Crystal & Space group & Case & Functional & Remark & Result & experiment \\
\hline
LiScNiSi & F-43m & +1.2% biaxial strain in the (001) plane & PET-OMat-S (machine-learned potential) & without LO-TO splitting & highest optical phonon frequency at Γ 444 cm-1 & - \\
Al1 Mg3 Y4 & P4/mmm, no. 123 & - & DFT (PBEsol) & without LO-TO splitting & highest optical phonon frequency at Γ 234 cm-1 & - \\
nickel pyroarsenate & C2/m, no. 12 & at 15 GPa & HSE06 hybrid DFT & - & lowest zone-centre optic mode frequency (negative when imaginary) -131.7 cm-1 & - \\
C1 Hf1 N3 Ta3 & P3m1, no. 156 & - & r2SCAN meta-GGA & - & N(E) within ~0.2 eV of E$_F$ 0.357 states/eV per atom & - \\
Hf2 S4 Se2 Zr1 & Cm, no. 8 & - & SevenNet-0+D3(BJ) (machine-learned potential) & - & atomic volume 22 Å^3/atom & - \\
Al3 Pt2 Sc1 & P6/mmm, no. 191 & - & HSE06 hybrid DFT & - & formation energy per atom -1.1 eV/atom & - \\
O6 Si2 Zr1 & C2/m, no. 12 & - & r2SCANh & - & computed E$_g$^dir 5.281 eV & - \\
Mg2 P1 Rb2 Sb1 & P4mm, no. 99 & - & BLYP & without LO-TO splitting & highest optical phonon frequency at Γ 279 cm-1 & - \\
BaPdGe3 & I4mm & - & DFT (PBEsol) & without LO-TO splitting & highest optical phonon frequency at Γ 205 cm-1 & - \\
F6 Fe1 Fr1 & R-3, no. 148 & keeping the FrOsF$_6$ lattice & r2SCAN meta-GGA & - & lowest zone-centre optic mode frequency (negative when imaginary) 19.87 cm-1 & - \\
Bi1 Li1 O6 Ti2 & P4mm, no. 99 & - & LDA+U & doubtful: it relaxed to a cell whose proportions differ from the given one's by over 8% & electron effective mass 1.01 m_0 & - \\
molybdenum disulfide & P6$_3$mc, no. 186 & - & r2SCAN+rVV10 & - & atomic volume 18 Å^3/atom & MoS2 (R3m): volume 17.73 Å³/atom (diffraction) \\
La1 Mg2 & Fd-3m, no. 227 & keeping the Mg$_2$Y lattice & HSE06 hybrid DFT & without LO-TO splitting & highest optical phonon frequency at Γ 325 cm-1 & - \\
Al4 As8 Ga3 In1 & R3m, no. 160 & - & r2SCAN meta-GGA & - & mass per unit volume 4.556 g/cm^3; average nearest-neighbour interatomic distance 2.463 Å; unit-cell edge length a 4.049 Å; c-axis length 79.44 Å; average As-site bond length (4 nearest neighbors) 2.481 Å & - \\
potassium hexafluorobromate & R-3m, no. 166 & - & rSCAN & doubtful: it includes the strain energy of another functional's geometry & formation energy per atom -1.5 eV/atom & - \\
Ge3 Si1 & R3m, no. 160 & - & HSE06 hybrid DFT & - & atomic volume 22 Å^3/atom & - \\